Calculated properties

crystal	symmetry	case	experiment	method	remark	result
Ag2RuBr6	Fm-3m, cubic	-	-	DFT-PBEsol	not the ground state	heat of formation -0.15 eV/atom
stannite Cu2ZnSiTe4	I-42m	+2.4% biaxial strain in the (100) plane, other dimensions held	unstrained Cu2ZnSiTe4 (tetragonal, I-42m): band gap = 1.47 eV	hybrid DFT (HSE06)	-	computed Eg^dir 1.000 eV
Ag10PtAu	Fmmm, orthorhombic	+3% (100) biaxial strain	-	DFT (LDA)	-	near-Fermi-level density of states (DOS, window half-width ≈ 0.4 eV) 0.292 states/eV per atom
NaLiSrSiO4	I-4, tetragonal	-2% (001) biaxial strain	-	CHGNet 0.3.0+D3(BJ) (machine-learned potential)	-	strain energy Es 3.673 meV atom⁻¹; mean biaxial stress (tension positive) -2.384 GPa
CdSe	Fm-3m	at 2 GPa	CdSe (wurtzite, P63mc) at ambient pressure: density = 5.6738 g/cm³ (298 K, X-ray density)	DFT (r2SCAN)	-	cell parameter a 5.641 Å; density 7.083 g/cm^3; average nearest-neighbor distance 2.820 Å; shortest bond length from Se to its first coordination sphere 2.820 Å; largest Se–ligand distance in the first coordination shell 2.820 Å; ΔV/V -2.635 %
CaTiIrIn	F-43m, cubic	-	-	hybrid DFT (HSE06)	-	computed Eg^dir 1.944 eV
SrAgPO4	Cmcm, orthorhombic	-	-	r²SCAN+D4	-	mean atomic volume 13.9 Å^3/atom
ordered In0.5Ga0.5P	P3m1, trigonal	at 1.5 GPa	-	DFT-PBEsol	-	mean atomic volume 22.2 Å^3/atom
CaSr3Zn2	P4mm	-	-	DFT (r2SCAN)	-	density 3.387 g/cm^3; average nearest-neighbor distance 3.295 Å; cell parameter a 3.892 Å; cell length c 14.04 Å; ⟨dNN⟩ (Ca site, 9-fold coordination) 3.551 Å
MnCr2Se4	P-1, triclinic	-	-	DFT (r2SCAN)	doubtful	mean atomic volume 20.3 Å^3/atom
ordered CuGaSe1.5S0.5	C2, monoclinic	-	-	DFT-PBEsol	-	mean atomic volume 20.7 Å^3/atom
Ba3Hf2PbO9	P-3m1, trigonal	-	-	SevenNet-0 (machine-learned potential)	-	lowest zone-center optical phonon frequency (negative if imaginary) 77.15 1/cm
rock-salt indium arsenide	Fm-3m, cubic	+1% (001) biaxial strain	-	DFT-PBEsol	-	near-Fermi-level density of states (DOS, window half-width ≈ 0.2 eV) 0.577 states/eV per atom; average Fermi velocity 8.351 10⁵ m/s; strain energy Es 2.484 meV atom⁻¹; mean biaxial stress (tension positive) 1.626 GPa
Ti3Mo2Ge3C8	P3m1, trigonal	-	-	BEEF-vdW	-	mean atomic volume 12.9 Å^3/atom
RuCuAl2	R3m	on the lattice of AgCuAl2	-	hybrid DFT (HSE06)	-	near-Fermi-level density of states (DOS, window half-width ≈ 0.2 eV) 0.263 states/eV per atom
In3Sn	Pm-3m, cubic	-	-	DFT (r2SCAN)	-	direction-averaged Drude plasma frequency 10.06 eV; free-carrier plasma energy in the ab plane 10.07 eV; Drude plasma frequency for light polarized along c 10.06 eV; ρ0λ averaged over transport directions 7.423 10⁻¹⁶ Ω m²; ρ0λ within the basal plane 7.400 10⁻¹⁶ Ω m²; ρλ along the c-axis 7.467 10⁻¹⁶ Ω m²
Sr2Li2CoO2S2	I4/mmm, tetragonal	uniaxial [001] strain of +1.5%, laterally clamped	-	hybrid DFT (HSE06)	-	computed VBM–CBM gap 0.00 eV
CsCaBrCl2	P4/mbm, tetragonal	-	-	DFT-PBEsol	-	mean atomic volume 32.0 Å^3/atom
BaSnTe2	R-3m, rhombohedral	lattice fixed to that of SrSnTe2	-	DFT-PBEsol	-	average nearest-neighbor distance 3.194 Å; ⟨dNN⟩ (Ba site, 6-fold coordination) 3.347 Å
Sn3Si11	I-4m2, tetragonal	-	-	DFT (r2SCAN)	-	cell parameter a 4.007 Å; cell length c 40.01 Å; density 3.438 g/cm^3; average nearest-neighbor distance 2.425 Å
ordered Hf1.5Ti1.5MoGa2	C2/m, monoclinic	-	-	DFT (r2SCAN)	-	near-Fermi-level density of states (DOS, window half-width ≈ 0.4 eV) 0.445 states/eV per atom; frequency of the highest optical mode at Γ in the computed cell 287.8 1/cm; excess enthalpy over a mechanical mixture of Cmmm Ti3MoGa2 and Cmmm Hf3MoGa2 30.12 meV atom⁻¹
Zr3IrNi2Zn3	P-62m, hexagonal	-	-	MACE-MPA-0 (machine-learned potential)	-	bulk modulus K 136 GPa
CaMgAgAu	Cm, monoclinic	-	-	SG4	-	mean atomic volume 21.7 Å^3/atom
strontium oxide	P63/mmc, hexagonal	-	SrO (NaCl type, Fm-3m): band gap = 6.0 eV (approximate)	DFT (r2SCAN)	-	computed VBM–CBM gap 3.00 eV
BaSrCuAs2	Cmc21, orthorhombic	-	-	PBEsol+D3(BJ)	-	near-Fermi-level density of states (DOS, window half-width ≈ 0.2 eV) 0.611 states/eV per atom
Mg2SrWO6	C2/m, monoclinic	lattice fixed to that of Cd2SrWO6	-	DFT (r2SCAN)	-	average nearest-neighbor distance 2.024 Å; ⟨dNN⟩ (Mg site, 5-fold coordination) 2.154 Å
Ca2SiAl	Cmcm, orthorhombic	-	-	PET-OMAD-S (machine-learned potential)	-	bulk modulus K 48 GPa
magnesium aluminate spinel	Fd-3m, cubic	-1.6% (111) biaxial strain	unstrained MgAl2O4 (Fd-3m): a = 8.09 Å; unstrained MgAl2O4 (spinel, Fd-3m): density = 3.6 g/cm³ (296 K)	DFT (r2SCAN)	-	cell parameter a 8.014 Å; density 3.673 g/cm^3; average nearest-neighbor distance 1.903 Å; shortest bond length from Mg to its first coordination sphere 1.915 Å; largest Mg–ligand distance in the first coordination shell 1.933 Å; out-of-plane strain ε⊥ for the (111) orientation 0.802 %
ordered Hf0.75Zr0.25O2	P1, triclinic	-	-	DFT (r2SCAN)	-	avg. distance from Zr to its 7 NNs 2.165 Å
Ti3TaC2As2	P3m1, trigonal	-	-	DFT-PBEsol	-	mean atomic volume 13.2 Å^3/atom
AuSnBi	P3m1, trigonal	-	-	PET-OMat-S (machine-learned potential)	-	heat of formation -0.06 eV/atom
ilmenite-type calcium stannate	-	-	volume = 13.29 Å³/atom (diffraction)	hybrid DFT (HSE06)	-	mean atomic volume 13.4 Å^3/atom